GeBr3 [R-3], on the lattice of GeI3 by r2SCAN+D3(BJ) -> electron band mass 1.47 m0
Al6NiRhCo4 [Imm2], under uniaxial strain of +0.5% in the [001] direction by DFT-r2SCAN (remark: doubtful) -> cell volume per atom 12 Å3/atom
SnSc2CdO6 [R3] by DFT-PBEsol -> D_calc 5.636 g/cm^3, ⟨dNN⟩ 2.070 Å, unit-cell edge length a 5.418 Å, lattice constant c 14.50 Å, average distance from the Cd site to its 6 nearest neighbors 2.349 Å
TiMoGe [Pnma], at 5 GPa by DFT (LDA) -> calculated E_gap 0.0 eV
HgRb4P2 [R-3m] by vdW-DF-cx -> ΔEf -0.5 eV/atom
MoV4Hf [Cmmm] by DFT-r2SCAN -> cell volume per atom 15 Å3/atom
CuPd7 [Fmmm] by PET-OMat-S (machine-learned potential) -> cell volume per atom 15 Å3/atom
PtMnSe4 [C2/m] by rMGGAC -> largest local magnetic moment (spin contribution) 3.512 μB
rutile VO2 by MACE-MPA-0 (machine-learned potential) -> cell volume per atom 10 Å3/atom; vs experimental value: volume 9.77 Å³/atom (diffraction)
YPb3Te4 [Cmmm] by DFT (LDA) -> N(E) within ~0.2 eV of EF 0.650 states/eV per atom
HfPbSiO5 [C2/c], under biaxial strain of +0.75% in the (100) plane by DFT-HSE06 (remark: doubtful) -> electron band mass 1.34 m0
Zn2Cd5Se2Te5 [R3m], under uniaxial strain of +2.4% in the [0001] direction, other dimensions fixed by DFT-PBEsol (remark: doubtful: the gap is so narrow that the bands may be crossed or inverted) -> calculated Eg (direct) 0.068 eV
ZnTe [P6_422], under biaxial strain of -3.6% in the (11-20) plane by QSGW -> calculated Eg (direct) 1.638 eV; vs experimental value: unstrained ZnTe (F-43m): band gap 2.39 eV (2 K)
Sr3FeBi2O9 [P-3m1] by DFT-HSE06 -> ΔEf -1.8 eV/atom
C10H8N2S2 [P21/c], at 2 GPa by r2SCAN+D3(BJ) -> cell volume per atom 9 Å3/atom; vs experimental value: C10H8N2S2 (P21/c) at ambient pressure: volume 10.94 Å³/atom (153 K, diffraction)
PtNi2Pb4 [R-3m] by SevenNet-l3i5 (machine-learned potential) (remark: without LO-TO splitting) -> maximum zone-center phonon frequency (no LO-TO splitting) 163 cm^-1
SnBiSe3 [R-3], +0.8% biaxial strain in the (0001) plane by HSE06+D3 -> strain perpendicular to the (0001) plane -0.686 %
C7H6Bi2 [P2_1] by rVV10 -> ΔEf 0.2 eV/atom
Zr3TiSiGe [P-6m2] by SCAN -> N(E) within ~0.2 eV of EF 0.271 states/eV per atom
Ni2PtSc4Ge [R-3m] by DFT-PBEsol -> ΔEf -0.8 eV/atom
Cu3AsTe4 [I-42m] by DFT-HSE06 (remark: doubtful: it includes the strain energy of another functional's geometry) -> ΔEf -0.1 eV/atom
Ni2ZrSi [P6_3/mmc] by SCAN (remark: doubtful: it includes the strain energy of another functional's geometry) -> ΔEf -0.8 eV/atom
Y2CI2 [P-3m1] by SevenNet-l3i5+D3(BJ) (machine-learned potential) -> c44 9.37 GPa, VRH Poisson's ratio 0.294
AuAgRb2H6 [I4/mmm] by TPSSh -> cell volume per atom 17 Å3/atom